Within SCAN, Ba2LiAg3In4 (P-4m2) is found to have a volume of 26.6 Å³ per atom. Within OFR2, δ-WN (#187) (+4.5% [0001]/[11̄00] shear strain) is found to have a density of states within about 0.2 eV of the Fermi level of 0.528 states/eV per atom, a mean Fermi velocity of 6.704 10⁵ m/s, an energy relative to the unstrained cell of 7.358 meV/atom and a shear stress of 5.022 GPa. Within r²SCAN, Na2ScRuO6 (P4/mmm) (P4/mmm order with 33% unlike pairs) (remark: doubtful) is found to have a density of states within about 0.4 eV of the Fermi level of 0.524 states/eV per atom and a spin polarisation near the Fermi level of 30.12 %. Within LDA, BaScSiF (P4/nmm) (remark: doubtful) is found to have a hole mass (harmonic mean over directions) of 0.922 m_e. Within PBEsol, Ag₃TiZr₂ (#123) is found to have a volume of 18.1 Å³ per atom. Pt₃SnTe₈ (#10) was studied in r2SCAN-L, where its density of states within about 0.4 eV of the Fermi level equals 0.363 states/eV per atom. Within PET-MAD-S 1.6 (machine-learned potential), In₄Pt₆CaSr (#191) is found to have a lowest optical phonon at the zone centre (negative if imaginary) of -66.99 cm⁻¹. K3Nb2S11 (C2/c) was studied in PBEsol, where its volume equals 25.8 Å³ per atom. Experiment gives K3Nb2S11 (C2/c) a volume of 26.06 Å³/atom (diffraction). Within r²SCAN, MoW₅Nb (#42) (biaxially strained by +1% in the (010) plane) is found to have a density of states within about 0.2 eV of the Fermi level of 0.405 states/eV per atom, an energy relative to the unstrained cell of 4.981 meV/atom and a mean in-plane stress, positive in tension of 4.825 GPa. antifluorite Mg₂Ge (uniaxial strain ∥ [001]: +2%) was studied in PBEsol+D3(BJ), where its reflectance at 589 nm equals 52.35 %, its refractive index at 589 nm equals 5.894, its extinction coefficient at 589 nm equals 1.398, its refractive index at 193 nm equals 0.439 and its extinction coefficient at 193 nm equals 2.119. Measurements on unstrained Mg2Ge (Fm-3m) find a refractive index of 3.9 (at 550 nm, approximate value). Within mBEEF, CH₃F₂NOS (#2) (remark: doubtful) is found to have a hole mass (harmonic mean over directions) of 7.387 m_e. Within HSE12s, C₂N₂S₃ (#62) (under 6 GPa pressure) is found to have a computed band gap of 3.34 eV.